Calculated properties

| Crystal | Symmetry | Case | Theory | Remark | Result | experimental value |
|---|---|---|---|---|---|---|
| WMoS$_{4}$ | - | free-standing 2D crystal, under an in-plane biaxial strain of -1.5% | DFT-r2SCAN | - | electron affinity 4.04 eV | - |
| orthorhombic CuAlAsBr | #24 | -0.8% isotropic strain within the (001) plane | PET-OMAD-S (machine-learned potential) | - | mean atomic volume 23.0 Å³ per atom | - |
| BiSbTe$_{3}$ | - | free-standing 2D crystal | DFT-PBE | - | heat of formation -0.17 eV per atom | - |
| monoclinic In$_{3}$AlAs$_{4}$ | #6 | - | DFT-r2SCAN | - | electron band mass 0.05 mₑ | - |
| rhombohedral Mn$_{4}$SiGe$_{3}$ | #146 | +3% biaxial strain in (11$\bar{2}$0), no Poisson relaxation | DFT-PBE | - | net magnetic moment μ 1.01 μ_B/atom | - |
| rhombohedral GaAlN$_{2}$ | #166 | - | DFT-PBEsol | - | mass density 5.841 g/cc; avg. NN distance r$_{NN}$ 2.056 Å; length of lattice vector a 2.927 Å; unit-cell edge length c 14.34 Å; average distance from the Ga site to its 6 nearest neighbors 2.098 Å | - |
| monoclinic AgCuAl$_{2}$ | #10 | - | PET-OMAD-S (machine-learned potential) | - | polycrystalline shear modulus in the Voigt-Reuss-Hill approximation 51.64 GPa; aggregate Young's modulus Y (VRH) 134.3 GPa; ν$_{VRH}$ 0.301; polycrystalline longitudinal elastic wave velocity v$_{l}$ 5.341 km s⁻¹; S-wave velocity of the polycrystalline material 2.852 km s⁻¹; Θ$_{D}$ (elastic) 386.9 K | - |
| rhombohedral Zn$_{2}$SSe | #160 | [0001] axis strained uniaxially by +2.4% | Stillinger-Weber (force field) | - | elastic strain energy 4.235 meV/atom; stress along the uniaxial loading direction (positive for tension) 2.664 GPa | - |
| hexagonal LaLi$_{2}$ | #191 | - | PET-MAD-S 1.6 (machine-learned potential) | - | polycrystalline shear modulus in the Voigt-Reuss-Hill approximation 9.58 GPa; aggregate Young's modulus Y (VRH) 24.50 GPa; elastic modulus C$_{11}$ 29.69 GPa; elastic modulus C$_{12}$ 12.78 GPa; elastic modulus C$_{13}$ 10.13 GPa; elastic modulus C$_{33}$ 42.18 GPa | - |
| orthorhombic MoSnO$_{4}$ | #65 | sheared by +3.6% between the [010] and [100] axes | SevenNet-l3i5 (machine-learned potential) | - | elastic strain energy 1.593 meV/atom; σ$_{shear}$ 1.147 GPa | - |
| tetragonal Pb$_{2}$NbZrO$_{6}$ | #123 | - | DFT-PBEsol | - | heat of formation -2.27 eV per atom | - |
| NiAs-type IrSn | - | [1$\bar{1}$00] axis strained uniaxially by +1.5% | DFT-PBE | - | length of lattice vector a 4.072 Å; unit-cell edge length c 5.642 Å; mass density 12.90 g/cc; avg. NN distance r$_{NN}$ 2.728 Å; shortest center-to-vertex distance in the Sn coordination polyhedron 2.728 Å; longest Sn bond length in the first coordination shell 2.734 Å | unstrained IrSn (NiAs type, P63/mmc): a = 3.988, c = 5.567 Å (298 K) |
| wurtzite ZnSe | P63mc | - | DFT-PBEsol | - | calculated smallest direct gap 1.269 eV | band gap 2.79 eV (wurtzite, 0 K) |
| tetragonal ZrAgSi$_{2}$ | #129 | - | DFT-PBEsol | - | density of states within about 0.2 eV of the Fermi energy 0.407 states/eV per atom | - |
| monoclinic ScIn$_{3}$N$_{4}$ | #8 | +1.6% isotropic strain within the (001) plane | DFT-PBEsol | - | mean atomic volume 15.4 Å³ per atom | - |
| w-boron nitride | #186 | +2% isotropic strain within the (11$\bar{2}$0) plane | DFT-PBEsol | without LO-TO splitting | highest-frequency Γ mode without LO–TO splitting 1091 cm⁻¹ | unstrained BN (hexagonal, AA' stacking, P63/mmc): highest zone-centre phonon 1366 cm⁻¹ (Raman spectroscopy) |
| tetragonal CuBiN$_{2}$ | #122 | - | DFT (LDA) | - | mass density 8.896 g/cc; avg. NN distance r$_{NN}$ 2.036 Å; length of lattice vector a 4.728 Å; unit-cell edge length c 10.04 Å | - |
| rhombohedral cadmium titanium oxide | - | - | HSEsol | - | calculated smallest direct gap 4.711 eV | CdTiO3 (R-3): band gap 3.98 eV (film, 125.07 nm, UV-Vis transmission) |
| orthorhombic B$_{4}$NPAs$_{2}$ | #25 | at a pressure of 3 GPa | PBE+D3(BJ) | doubtful: the k-mesh, or the interpolation on it, may be too coarse | length of lattice vector a 3.109 Å; unit-cell edge length c 5.445 Å; shortest center-to-vertex distance in the P coordination polyhedron 1.760 Å; longest P bond length in the first coordination shell 1.772 Å | - |
| trigonal CdZnTe$_{2}$ | #156 | +1% isotropic strain within the (0001) plane | BLYP | - | hole effective mass (harmonic mean over directions) 0.106 mₑ; elastic strain energy 1.164 meV/atom; average in-plane normal stress (+ tensile, − compressive) 0.625 GPa | - |
| trigonal Sr$_{3}$ZrTi$_{2}$O$_{9}$ | #164 | - | DFT-PBEsol | - | mean atomic volume 12.6 Å³ per atom | - |
| tetragonal Li$_{2}$CoSn$_{2}$ | #141 | - | DFT-PBE | - | net magnetic moment μ 0.00 μ_B/atom | - |
| monoclinic Ti$_{4}$Ni$_{4}$GeSi$_{3}$ | #6 | - | DFT-PBEsol | - | heat of formation -0.87 eV per atom | - |
| wurtzite AlAs | P63mc | +3% biaxial strain in the (0001) plane | GW (G0W0 from PBE) | - | calculated smallest direct gap 1.765 eV | unstrained AlAs (zincblende, F-43m): smallest direct gap 3.03 eV (300 K, excitonic gap, photoluminescence) |
| tetragonal PbSc$_{2}$HfO$_{6}$ | #123 | - | mBJ | - | electron band mass 0.47 mₑ | - |
| monoclinic Ba$_{3}$Cd$_{2}$As$_{4}$ | #12 | -1% isotropic strain within the (100) plane | DFT-PBE | - | longest Ba bond length in the first coordination shell 4.039 Å; strain perpendicular to the (100) plane 0.551 % | - |
| wurtzite GaN | P63mc | - | GW (G0W0 from PBE) | - | calculated band gap 2.82 eV | band gap 3.39 eV (2H, 300 K) |
| monoclinic PdNiGeSi | #6 | +4.5% biaxial strain in (001), no Poisson relaxation | DFT-PBEsol | - | avg. NN distance r$_{NN}$ 2.419 Å; shortest center-to-vertex distance in the Ni coordination polyhedron 2.421 Å; longest Ni bond length in the first coordination shell 3.006 Å | - |
| rocksalt aluminium nitride | - | - | MEAM (force field) | - | polycrystalline shear modulus in the Voigt-Reuss-Hill approximation 214.8 GPa; aggregate Young's modulus Y (VRH) 511.8 GPa; energy difference ΔE with respect to the wurtzite phase 66.22 meV/atom | AlN (P63mc): shear modulus 131 GPa, Young's modulus 345 GPa (bulk value) |
| Au2In | P63/mmc | - | WC | - | density of states within about 0.2 eV of the Fermi energy 0.269 states/eV per atom | - |
| monoclinic TaNbO$_{4}$ | #14 | - | MACE-MPA-0 (machine-learned potential) | - | mean atomic volume 12.1 Å³ per atom | - |
| cubic Ba$_{2}$FeCoO$_{6}$ | #225 | - | DFT-PBEsol | - | mean atomic volume 11.8 Å³ per atom | - |